First-principles data

Mg2HgS2Se [Cm]
functional: MACE-MPA-0 (machine-learned potential)
bulk modulus: 50 GPa

Co [Fm-3m]
functional: SevenNet-0 (machine-learned potential)
bulk modulus: 123 GPa
lab value: bulk modulus = 182 GPa (300 K)

ScInO3 [R32]
functional: SevenNet-0 (machine-learned potential)
bulk modulus: 159 GPa

Sn2ScTaO6 [Amm2]
functional: MACE-MPA-0 (machine-learned potential)
bulk modulus: 91 GPa

Mn3Co2Ni7 [P2/m]
functional: MEAM (force field)
bulk modulus: 180 GPa

Ge2N2O [Cmc21]
functional: PBE+D3(BJ)
bulk modulus: 71 GPa

CrHfCN [R3m]
functional: SevenNet-l3i5 (machine-learned potential)
remark: not the ground state
bulk modulus: 235 GPa

AlTaO4 [Pnc2]
functional: SevenNet-l3i5 (machine-learned potential)
bulk modulus: 200 GPa

sphalerite ZnSe
functional: PET-OMAD-S+D3(BJ) (machine-learned potential)
bulk modulus: 67 GPa
lab value: bulk modulus = 64.7 GPa (zincblende, low-temperature limit)

Al2NP [R3m]
functional: PET-OMAD-S (machine-learned potential)
bulk modulus: 115 GPa

WGeSi [I4mm]
functional: PET-MAD-S 1.6 (machine-learned potential)
bulk modulus: 188 GPa

Sr2NbZrO6 [P4/mmm]
functional: MACE-MPA-0 (machine-learned potential)
bulk modulus: 159 GPa